Computed values

compound  space group  case  functional  remark  result  observed
triclinic MgV₄O₁₀  P-1  -  r2SCAN  -  bulk modulus 73 GPa  -
tetragonal ordered Mg₀.₇₅Zn₀.₂₅Te  I-42m  (102) face  r2SCAN  -  ionization energy 5.9 eV  -
Be16Si16BiAs31  C2  -  HSEsol  -  volume 19 Å³ per atom  -
orthorhombic barium thiosilicate  Pnma  -  r2SCAN  -  density 3.85 g/cm³; energy above competing phases 8 meV/atom; cohesive energy 4.83 eV/atom  density = 3.936 g/cm³ (orthorhombic, single crystal, X-ray density)
YAlSe3  Pm  -  HSE06  -  calculated least direct gap 2.56 eV  -
Ir3Te8  R-3  -  PBEsol  -  volume 24 Å³ per atom  -
monoclinic Bi₂AlS₄Cl  P2₁/m  -  HSE06+D3  -  formation energy -0.7 eV per atom  -
monoclinic La₄Ti₉Si₄O₃₀  C2/m  -  r2SCAN  -  density 4.73 g/cm³; energy above competing phases -14 meV/atom; cohesive energy 6.83 eV/atom; states at Fermi level 0.04 per eV per atom  -
trigonal FeCo₄Al  P3m1  -  r2SCAN  71% if the elements aren't told apart  share of the equilibrium shape on its main form of face 39 %  -
InAsTe3  P21/c  -  r²SCAN+rVV10  -  calculated band gap 0.8 eV  -
orthorhombic HfSn₁₅O₃₂  Fmmm  -  B3LYP  -  formation energy -1.8 eV per atom  -
tetragonal Th₂Ge  I4/mcm  (332) face  r2SCAN  -  work function 3.4 eV  -
cubic Al₈BiAs₇  F-43m  -  r²SCAN+rVV10  -  shear modulus 41 GPa; Young's modulus 104 GPa  -
Zr5Pb3Si  P63/mcm  (0001) surface  r2SCAN  -  surface energy 1.5 J/m²  -
Ca3Ni3Ga8  Immm  (100) surface, no spin  r2SCAN  -  surface energy 1.1 J/m²  -
monoclinic ordered Ga₀.₇₅Al₀.₂₅N  Pm  -  fully quasi-harmonic phonons in HSE06 (with r²SCAN's k-mesh correction)  -  mean linear thermal expansion at 300 K in the full quasi-harmonic approximation by HSE06 3.5 10⁻⁶/K  -
Cd3Te2S  P3m1  Br on S's site  the study of a defect (r²SCAN+rVV10, against HSE06's band edges)  -  defect's formation energy in mid-gap, under the growth that favours it -0.25 eV; defect's formation energy in mid-gap on its cheapest site, under the growth that favours it -0.25 eV  -
orthorhombic TcPd₂  Immm  -  r2SCAN  -  magnetic moment 0.0 μB per atom  -
tetragonal Cs₂CaI₄  I4/mmm  -  HSE06  -  calculated band gap 4.8 eV  -
hcp Ni  P63/mmc  -  r2SCAN  -  volume 11 Å³ per atom  Ni (Fm-3m): volume = 10.94 Å³/atom (293 K, diffraction)
trigonal NaSr₂Ta₃O₉  P-3m1  -  r²SCAN+rVV10  -  density 7.69 g/cm³; energy above competing phases 25 meV/atom; cohesive energy 6.84 eV/atom; states at Fermi level 0.19 per eV per atom  -
PbBi2Po2S2  R-3m  -  HSE06  -  calculated band gap 0.5 eV  -
orthorhombic CsLaCdTe₃  Cmcm  -  r²SCAN+rVV10  -  shear modulus 12 GPa; Young's modulus 29 GPa  -
Nb4SiTe4  Pbam  (130) surface  r²SCAN+rVV10  -  work function 5.0 eV  -